Calculated properties

Within r2SCAN+U, Li2Mn3TiO8 (C2/m) is found to have a net magnetic moment of 0.00 μB per atom.
tetragonal cupric chromite (I4_1/amd) was studied in r2SCAN+U, where its formation energy equals -1.92 eV per atom. In experiments on it, the formation enthalpy is -1293.3 kJ/mol (tetragonal, 298 K).
ordered MgSe0.5S0.5 (R-3m) was studied in r²SCAN, where its density equals 3.48 g/cm³, its energy above competing phases equals 19 meV/atom and its cohesive energy equals 3.78 eV/atom.
The (10-12) surface of GdZnIn (P63/mmc) was studied in r²SCAN, where its work function equals 3.66 eV.
Within AFQMC on cohesion (against r2SCAN), Ba2Sr(PO4)2 (R-3m) is found to have a correction by AFQMC to the cohesive energy of -0.05 eV per atom.
The (112) surface of EuCoGe3 (I4mm) was studied in r²SCAN, where its surface energy equals 1.07 J/m².
Within r²SCAN, the Mn6Fe7 (205) surface (C2/m) is found to have a work function of 4.21 eV.
the Li2SnSiS4 (312) surface (I-42m) was studied in r2SCAN+rVV10, where its surface energy equals 0.51 J/m².
TaWO5 (P-1) was studied in evGW0 from r2SCAN, where its least direct gap by evGW0 equals 1.45 eV.
Within r²SCAN, Sr3ZnNb2O9 (P-3m1) is found to have a bulk modulus of 157 GPa.
Na2SnAs2S6 (P-3) was studied in HSE, where its calculated band gap equals 1.62 eV.
Within r2SCAN+U+rVV10, CuAs2O6 (C2/m) is found to have a density of 5.82 g/cm³.
Within HSE, BaNdInO4 (P2_1/c) (remark: 4f levels left out) is found to have a calculated least direct gap of 4.35 eV.
Within GGA-PBEsol, the SrLaAu3 (101) surface (Cmcm) is found to have a surface energy of 0.76 J/m².
Within derived from DFT (r2SCAN), Mg4CdO5 (C2/m) is found to have a band gap of the r2SCAN run from which G0W0 starts of 3.53 eV.
TiRe3 (Immm) was studied in r²SCAN, where its volume equals 14.8 Å³ per atom.
Gd2Cu(SO4)2(TeO3)2 (P-1) was studied in r2SCAN+U, where its volume equals 13.7 Å³ per atom. When it is measured, the volume is 13.49 Å³/atom (100 K, diffraction).
Sb4As2Se3 (C2/m) was studied in optB86b-vdW, where its volume equals 27.5 Å³ per atom.
Within r²SCAN, low-cristobalite gallium(III) phosphate is found to have a density of 3.27 g/cm³, an energy above competing phases of 8 meV/atom and a cohesive energy of 5.24 eV/atom. In the lab, it shows a density of 3.26 g/cm³ (orthorhombic (pseudotetragonal), metastable modification, X-ray density).
Sr3Bi2O6 (I4/mmm) was studied in r²SCAN, where its net magnetic moment equals 0.00 μB per atom.
Within r²SCAN, YMn8Fe4 (Cm) is found to have a largest atomic moment of 3.58 μB, a magnetisation of 0.09 T, a size of the spin polarisation at Fermi level of 11 % and a lead of parallel spins over the best other order of -165 meV per magnetic atom.
LiWRu2 (Fm-3m) was studied in r²SCAN, where its shear modulus equals 92 GPa and its Young's modulus equals 245 GPa.
kagome-staircase manganese(II) orthovanadate was studied in PBEsol+DMFT at 600 K, paramagnetic, where its largest instantaneous local moment along one axis by DMFT equals 4.81 μB, its paramagnet's largest lasting local moment along one axis by DMFT equals 4.79 μB and its gap of the paramagnet by DMFT equals 2.78 eV.
BiGaO3 (Pcca) was studied in derived from DFT (r2SCAN), where its band gap of the r2SCAN run from which G0W0 starts equals 2.41 eV.
Within r²SCAN, MgAl2SiN4 (Pmn2_1) is found to have a shear modulus of 123 GPa and a Young's modulus of 306 GPa.
V6Mo5Al (Immm) was studied in r²SCAN, where its calculated band gap equals 0.00 eV.
Within r²SCAN, the Na5GaGe2 (101) surface (Ibam) is found to have a surface energy of 0.28 J/m².
Ca4MgO5 (C2/m) was studied in r²SCAN, where its volume equals 12.9 Å³ per atom.
Ni2InGe (P2_1/m) was studied in r2SCAN+rVV10, where its net magnetic moment equals 0.00 μB per atom.
PbZrO4 (P2/c) was studied in HSEsol, where its net magnetic moment equals 0.00 μB per atom.
Within r²SCAN, anti-CdI2-type Ti2O (P-3m1) is found to have a formation energy of -1.98 eV per atom.
Within r²SCAN, PrCo2In (Pmma) (remark: 4f moments left out; the magnetic order is undecided) is found to have a net magnetic moment of 0.93 μB per atom.